First-principles data

Task: estimate the PBE result for intermetallic NiCuAl in P3m1.
Answer: E_form -0.15 eV/atom

Measurements on FeS2 (Pnnm) find a volume of 13.61 Å³/atom (diffraction).
Task: estimate the PBE result for marcasite FeS2.
Answer: volume 13.6 Å³ per atom

Task: estimate the PBEsol result for ordered CdS0.5Te0.5 in P-4m2.
Answer: calculated direct gap E_g,dir 0.401 eV

When MoIr (Pmma) is measured, a = 4.429, b = 2.752, c = 4.804 Å (diffraction, on the paper's own axes).
Q: What does PBEsol give for B19 MoIr?
A: The crystallographic density D_x is 16.48 g/cm^3, the average distance from each atom to its closest neighbor is 2.701 Å, the length of lattice vector a is 4.409 Å, the length of lattice vector b is 2.745 Å, the c-axis lattice parameter is 4.797 Å and the ⟨d_NN⟩ (Mo site, 12-fold coordination) is 2.737 Å.

In the lab, CdO (Fm-3m) shows an optical gap of 2.3 eV (undoped).
Task: estimate the r2SCAN result for monteponite (CdO) (remark: doubtful: the gap is so narrow that the bands may be crossed or inverted).
Answer: calculated band-gap energy 0.04 eV

Measurements on LaPb3 (Pm-3m) find a formation enthalpy of -229.3 kJ/mol (300 K, direct isoperibol calorimetry).
Q: What does rSCAN give for intermetallic LaPb3 in Pm-3m (remark: doubtful: it includes the strain energy of another functional's geometry)?
A: The E_form is -0.54 eV/atom.

Experiment gives SrBi3 (Pm-3m) a = 5.042 Å (L1_2).
Q: What does PBEsol give for intermetallic SrBi3 in Pm-3m?
A: The average distance from each atom to its closest neighbor is 3.526 Å, the length of lattice vector a is 4.987 Å and the ⟨d_NN⟩ (Sr site, 12-fold coordination) is 3.526 Å.

As measured, PbS (Fm-3m) has a formation enthalpy of -100 kJ/mol, or -0.518 eV/atom (298 K).
Q: What does LDA give for PbS in F-43m?
A: The E_form is -0.32 eV/atom.

Experiment gives Sn2Co (I4/mcm) a volume of 18.42 Å³/atom (diffraction).
Q: What does r2SCAN give for intermetallic Sn2Co in I4/mcm?
A: The volume is 18.0 Å³ per atom.

Q: What does PBEsol give for B2 RhAl in Pm-3m (at 6 GPa)?
A: The average DOS within approximately ±0.2 eV of the Fermi level is 0.258 states/eV per atom, the mean Fermi speed is 5.290 10⁵ m/s, the VRH shear modulus G is 110.8 GPa, the aggregate Young's modulus Y (VRH) is 288.2 GPa, the elastic constant C11 is 353.4 GPa and the elastic constant C12 is 183.8 GPa.

Q: What does r2SCAN give for D022 TiAl3?
A: The average DOS within approximately ±0.2 eV of the Fermi level is 0.409 states/eV per atom and the mean Fermi speed is 4.963 10⁵ m/s.

Task: estimate the PBEsol+D3(BJ) result for fluorite CdF2 in Fm-3m.
Answer: directionally averaged hole effective mass (harmonic mean) 2.789 m0

Task: estimate the PBEsol result for Be in P63/mmc (at 1.5 GPa) (remark: without LO-TO splitting).
Answer: ω_max(Γ) 708 cm⁻¹

Task: estimate the r2SCAN result for Cs2TeI6 in Fm-3m (at 0.5 GPa) (remark: without LO-TO splitting).
Answer: ω_max(Γ) 160 cm⁻¹

Q: What does HSE06@PBE give for Ga2AlSb3 (gallium aluminum antimonide) in I-4m2?
A: The calculated band-gap energy is 0.99 eV.

Measurements on unstrained BaSe (Fm-3m) find a band gap of 3.7 eV.
Task: estimate the PBEsol result for B1 BaSe (ε = -3% along [111], all other strain components zero).
Answer: calculated band-gap energy 1.66 eV